First-principles data

| Crystal | Symmetry | System | measured | Functional | Remark | Result |
|---|---|---|---|---|---|---|
| Ca3AsSb | Pm-3m, cubic | -1.2% [110] uniaxial strain | - | PBE0 | - | theoretical band gap 1.62 eV |
| TaNiSi | F-43m, cubic | - | - | PBE | - | ΔHf -0.33 eV per atom |
| α-titanium | P63/mmc, hexagonal | - | volume = 17.64 Å³/atom (diffraction) | r2SCAN | - | average volume per atom 17.3 A^3/atom |
| Pb2NBr | R-3m, rhombohedral | - | - | r2SCAN | - | density 8.846 g cm⁻³; average nearest-neighbour interatomic distance 2.761 angstrom; unit cell dimension a 3.805 angstrom; cell length c 22.83 angstrom; average distance from the Br site to its 6 nearest neighbors 3.280 angstrom |
| Mn5FeSn2 | Amm2, orthorhombic | at a pressure of 15 GPa | - | MACE-MPA-0 (machine-learned potential) | - | average volume per atom 12.5 A^3/atom |
| HfZrSnS6 | - | free-standing 2D crystal, biaxial strain ε∥ = -1.2% | - | PBE | - | theoretical band gap 0.74 eV |
| Ga2B2N3P | P3m1 | on the lattice of Al2B2N3P | - | PBE+D3(BJ) | - | DOS near EF (about ±0.2 eV) 0.213 states/eV per atom |
| MoCrB8 | C2/m, monoclinic | -0.8% [010] uniaxial strain | - | PBEsol | - | average volume per atom 7.8 A^3/atom |
| HfTiB2 | Pmn21 | - | - | PBE | - | DOS near EF (about ±0.2 eV) 0.504 states/eV per atom |
| SnZrO3 | Pm-3m, cubic | - | - | LDA | - | conduction-band effective mass 0.24 m_0 |
| Cu (copper) | Im-3m, cubic | - | Cu (Fm-3m): volume = 11.79 Å³/atom (293 K, diffraction) | EAM (force field) | - | average volume per atom 12.6 A^3/atom |
| InAlAsSb | Pm, monoclinic | - | - | PBEsol | - | ΔHf -0.17 eV per atom |
| LaLu2ScO6 | P3m1, trigonal | - | - | PBE | - | conduction-band effective mass 1.38 m_0 |
| PbSi5Ge6 | Pmm2 | - | - | PBE | doubtful: it includes the strain energy of another functional's geometry | ΔHf 0.11 eV per atom |
| BaSrTi2O6 (BST 50/50) | P4mm, tetragonal | +2.4% [100] uniaxial strain | - | PET-OMAD-S (machine-learned potential) | - | min. optical phonon freq. at Γ (imag. as negative) -211.3 1/cm |
| paraelectric LiNbO3 | R-3c | - | - | PET-OMat-S (machine-learned potential) | - | total energy with respect to the R3c structure 27.05 meV atom⁻¹ |